Computed values

crystal; space group; case; measured; method; computed energy gap [eV]
tetragonal Sc2OsB2; P4/mbm; -; -; PBE; 0.0
cubic BaHfF6; Fm-3m; -; -; HSE06; 9.1
Cd5(BO3)3Cl; Cm; -; -; HSE06; 3.5
orthorhombic SrGe6; Cmcm; -; -; r2SCAN; 0.0
LiBO2; P21; start: r²SCAN; LiBO2 (P21/c): optical gap = 7.56 eV (vacuum-UV transmission cutoff); GW (G0W0 from r2SCAN); 8.9
Ga3Te3I2Br; P31m; -; -; HSE06; 2.1
cubic Li9Ag3Bi4; P-43m; -; -; HSE06; 0.1
rhombohedral Pt2Te3; R-3m; -; -; r2SCAN+rVV10; 0.0